In the lab, Fe3Ge (P63/mmc) shows an ordered moment of 2 μB (hexagonal kagome, Mn3Sn type, for Fe).
Task: estimate the HSE06 hybrid DFT result for hexagonal Fe3Ge.
Answer: net spin moment of the cell 48.42 μB and largest spin moment on one atom 2.854 μB

Q: What does r2SCAN+rVV10 give for a neutral Mn-on-Pt antisite (next to 1 Mn and 11 Pt) in MnPt8 (I4/mmm) (27-atom cell) (remark: doubtful)?
A: The net spin moment of the cell is 18.77 μB.

Q: What does PBEsol+D3 give for neutral hydrogen in an interstitial position in sodium mercury bismuth fluoride NaHgBiF6 (P3, No. 143) (27-site supercell)?
A: The net spin moment of the cell is 1 μB and the largest spin moment on one atom is 0.359 μB.

Task: estimate the HLE17 result for a substitutional bismuth impurity at the germanium site in ZnAl2GeN4 (I-42m, No. 121) (sublattice concentration 1/5).
Answer: net spin moment of the cell 0.995 μB and largest spin moment on one atom 0.188 μB

Task: estimate the DFT (PBEsol) result for neutral phosphorus on the cobalt site in lithium cobalt phosphate (C2/c, No. 15) (42-site supercell).
Answer: net spin moment of the cell 14 μB and largest spin moment on one atom 2.457 μB

Q: What does MS-B86bl give for neutral titanium on the hafnium site (site 2 of 2) in hafnium titanium vanadium oxide Hf2TiVO8 (Pmmm, No. 47) (36-site supercell)?
A: The net spin moment of the cell is 3 μB and the largest spin moment on one atom is 1.038 μB.

Task: estimate the r2SCAN meta-GGA result for Si substituting for Sb in Cs2SbSnH (P-1) (1 in 6).
Answer: net spin moment of the cell 1 μB and largest spin moment on one atom 0.179 μB

Task: estimate the PBEsol+U+SOC result for a substitutional ruthenium impurity at the germanium site in CaIrO3-type magnesium metagermanate (sublattice concentration 1/6).
Answer: net spin moment of the cell 1.979 μB and largest orbital moment on one atom, in size 0.117 μB

Task: estimate the HSE06+D3(BJ) result for a neutral Cu interstitial in HfZrSn2S8 (P2/m) (24-atom cell) (remark: doubtful).
Answer: net spin moment of the cell 0.000 μB and largest spin moment on one atom 0.000 μB

Q: What does MS1 give for a substitutional calcium impurity at the tantalum site in barium lanthanum tantalum oxide Ba2LaTaO6 (R-3, No. 148) (sublattice concentration 1/4)?
A: The net spin moment of the cell is 3 μB and the largest spin moment on one atom is 0.381 μB.

Task: estimate the OFR2 result for Zn substituting for Al in Mn2CoAl (F-43m) (25% Zn) (remark: doubtful: the run may have ended in a false, metastable or unconverged electronic or spin state).
Answer: net spin moment of the cell 31 μB and largest spin moment on one atom 3.464 μB

Q: What does Hartree-Fock give for a substitutional chromium impurity at the cadmium site in stannite copper cadmium germanium selenide (sublattice concentration 1/4)?
A: The net spin moment of the cell is 4 μB and the largest spin moment on one atom is 3.759 μB.

Task: estimate the DFT (PBEsol) result for a neutral H interstitial in NaLi2AcP2 (P-3m1) (54-atom cell) (remark: doubtful: the moment doesn't fit the electron count, so bands are partly filled on this k-mesh).
Answer: net spin moment of the cell 0.750 μB and largest spin moment on one atom 0.131 μB

Task: estimate the DFT (PBEsol) result for a neutral indium vacancy (site 1 of 3) in yttrium scandium indium nitride Y2Sc2In3N7 (R3m, No. 160) (42-site supercell) (remark: doubtful: it relaxed to a cell whose proportions differ from the given one's by over 8%).
Answer: net spin moment of the cell 1.749 μB and largest spin moment on one atom 0.216 μB

Q: What does r2SCAN+rVV10 give for a neutral arsenic vacancy (site 2 of 3) in gallium aluminum arsenide GaAl6As7 (R3, No. 146) (56-site supercell)?
A: The net spin moment of the cell is 1 μB and the largest spin moment on one atom is 0.212 μB.

Q: What does DFT (PBEsol) give for a substitutional aluminum impurity at the vanadium site in wolframite-type indium vanadate (P2/c, No. 13) (sublattice concentration 1/4)?
A: The net spin moment of the cell is 2 μB and the largest spin moment on one atom is 0.392 μB.

Task: estimate the rVV10 result for a neutral indium vacancy in ordered In0.5Al0.5I2 (P21/m, No. 11) (24-site supercell).
Answer: net spin moment of the cell 1 μB and largest spin moment on one atom 0.257 μB

Q: What does r2SCAN+rVV10 give for neutral copper in an interstitial position in cesium cobalt chloride Cs3CoCl5 (I4/mcm, No. 140) (36-site supercell)?
A: The net spin moment of the cell is 11 μB and the largest spin moment on one atom is 2.537 μB.

Task: estimate the WC result for Pb substituting for In in Rb2KInF6 (I4/m) (1 in 4).
Answer: net spin moment of the cell 1 μB and largest spin moment on one atom 0.164 μB

Q: What does r2SCAN meta-GGA give for a neutral calcium vacancy (10-fold site) in calcium bismuth oxide Ca4Bi2O (I4/mmm, No. 139) (35-site supercell) (remark: doubtful: the moment doesn't fit the electron count, so bands are partly filled on this k-mesh)?
A: The net spin moment of the cell is 0.838 μB and the largest spin moment on one atom is 0.079 μB.

Q: What does r2SCAN meta-GGA give for a substitutional hafnium impurity at the strontium site in scheelite-type strontium molybdate (sublattice concentration 1/4)?
A: The net spin moment of the cell is 2 μB and the largest spin moment on one atom is 0.685 μB.

Q: What does DFT (PBEsol) give for a neutral cesium vacancy in cesium silver oxide CsAgO (I4/mmm, No. 139) (36-site supercell)?
A: The net spin moment of the cell is 0.992 μB and the largest spin moment on one atom is 0.102 μB.

Q: What does r2SCAN meta-GGA give for a neutral iron vacancy in MgFe2 intermetallic (Fd-3m, No. 227) (24-site supercell) (remark: doubtful)?
A: The net spin moment of the cell is 38.36 μB.

Q: What does r2SCAN meta-GGA give for a neutral indium vacancy (site 3 of 3) in indium gallium aluminum nitride In3Ga4AlN8 (R3m, No. 160) (48-site supercell)?
A: The net spin moment of the cell is 3 μB and the largest spin moment on one atom is 0.626 μB.